Crystal  Symmetry  Case  Theory  Calculated band gap [eV]  experimental value
trigonal ScGaAlN3  P-3m1, #164  -  DFT-PBEsol  0.66  -
orthorhombic AlB2N3  Cmc21, #36  -  B3LYP  6.40  -
orthorhombic V2MoTi  Immm, #71  -  r²SCAN+rVV10  0.00  -
monoclinic Hf2ZrS2Se4  C2/m, #12  (001) in-plane biaxial strain of -2%  rev-vdW-DF2  0.27  -
tetragonal Mg8Cu2AlZn  P422, #89  -  HISS  0.00  -
tetragonal CaGaInS4  P4/nbm, #125  -  DFT-HSE06  3.13  -
trigonal ordered In0.5Al0.5P  P3m1, #156  -  DFT (LDA)  1.33  In0.5Al0.5P (alloy, F-43m): smallest direct gap = 2.69 eV (film, 5 K)
CdHg2S3  Imm2  on the lattice of MgHg2S3  HISS  1.41  -